Q: What does r2SCAN give for Mg<sub>6</sub>SiO<sub>8</sub> in Fm-3m, No. 225?
A: The high-frequency dielectric constant ε<sub>∞</sub> (r2SCAN) is 2.87.

Q: What does r2SCAN give for MgSbO<sub>2</sub>Cl in P2<sub>1</sub>/m, No. 11?
A: The high-frequency dielectric constant ε<sub>∞</sub> (r2SCAN) is 4.07.

Q: What does r2SCAN give for strontium metaniobate in P2<sub>1</sub>/c, No. 14?
A: The high-frequency dielectric constant ε<sub>∞</sub> (r2SCAN) is 4.71.

Task: estimate the r2SCAN result for TlSbO2 in C2/c.
Answer: high-frequency dielectric constant ε<sub>∞</sub> (r2SCAN) 5.14

Q: What does r2SCAN give for KCu7P16 in P1?
A: The high-frequency dielectric constant ε<sub>∞</sub> (r2SCAN) is 12.93.

Task: estimate the r2SCAN result for YAlN<sub>2</sub> in Pna2<sub>1</sub>, No. 33.
Answer: high-frequency dielectric constant ε<sub>∞</sub> (r2SCAN) 5.37

Q: What does r2SCAN give for MgSiAsP in I2<sub>1</sub>2<sub>1</sub>2<sub>1</sub>, No. 24?
A: The high-frequency dielectric constant ε<sub>∞</sub> (r2SCAN) is 8.20.

Task: estimate the r2SCAN result for SmBiS<sub>3</sub> in Pnma, No. 62.
Answer: high-frequency dielectric constant ε<sub>∞</sub> (r2SCAN) 8.97

Q: What does r2SCAN give for GaBP<sub>2</sub> in I-42d, No. 122?
A: The high-frequency dielectric constant ε<sub>∞</sub> (r2SCAN) is 9.89.

Task: estimate the r2SCAN result for BiIn<sub>2</sub>GaS<sub>6</sub> in P2<sub>1</sub>/m, No. 11.
Answer: high-frequency dielectric constant ε<sub>∞</sub> (r2SCAN) 7.18

Q: What does r2SCAN give for rhombohedral K<sub>2</sub>Sn<sub>2</sub>O<sub>3</sub>?
A: The high-frequency dielectric constant ε<sub>∞</sub> (r2SCAN) is 4.56.

Q: What does r2SCAN give for Ga2Te5 in I4/m?
A: The high-frequency dielectric constant ε<sub>∞</sub> (r2SCAN) is 13.10.

Q: What does r2SCAN give for BaAl<sub>2</sub>O(BO<sub>3</sub>)<sub>2</sub> in R32, No. 155?
A: The high-frequency dielectric constant ε<sub>∞</sub> (r2SCAN) is 2.40.
Experimentally, it has an electronic permittivity of 2.3 (along c, square of the refractive index at the longest measured wavelength).

Task: estimate the r2SCAN result for Na<sub>3</sub>AlSe<sub>3</sub> in P2<sub>1</sub>/c, No. 14.
Answer: high-frequency dielectric constant ε<sub>∞</sub> (r2SCAN) 3.95

Q: What does r2SCAN give for tricalcium aluminate in R-3, No. 148?
A: The high-frequency dielectric constant ε<sub>∞</sub> (r2SCAN) is 3.02.

Task: estimate the r2SCAN result for β-strontium orthosilicate in P2<sub>1</sub>/c, No. 14.
Answer: high-frequency dielectric constant ε<sub>∞</sub> (r2SCAN) 3.07

Task: estimate the r2SCAN result for LiPa3O8 in Pm-3m.
Answer: high-frequency dielectric constant ε<sub>∞</sub> (r2SCAN) 5.37

Q: What does r2SCAN give for potassium neodymium tungstate in C2/m, No. 12?
A: The high-frequency dielectric constant ε<sub>∞</sub> (r2SCAN) is 3.86.

Task: estimate the r2SCAN result for BiVO4 in Pbcn.
Answer: high-frequency dielectric constant ε<sub>∞</sub> (r2SCAN) 5.64

Q: What does r2SCAN give for cubic hafnium tungstate?
A: The high-frequency dielectric constant ε<sub>∞</sub> (r2SCAN) is 3.31.

Task: estimate the r2SCAN result for TlIn<sub>3</sub>S<sub>5</sub> in C2/m, No. 12.
Answer: high-frequency dielectric constant ε<sub>∞</sub> (r2SCAN) 6.99

Task: estimate the r2SCAN result for yttrium oxyorthogermanate in C2/c, No. 15.
Answer: high-frequency dielectric constant ε<sub>∞</sub> (r2SCAN) 3.46

Q: What does r2SCAN give for AgMg<sub>2</sub>InS<sub>4</sub> in Cm, No. 8?
A: The high-frequency dielectric constant ε<sub>∞</sub> (r2SCAN) is 4.96.

Q: What does r2SCAN give for LuBiTe3 in R3m?
A: The high-frequency dielectric constant ε<sub>∞</sub> (r2SCAN) is 13.41.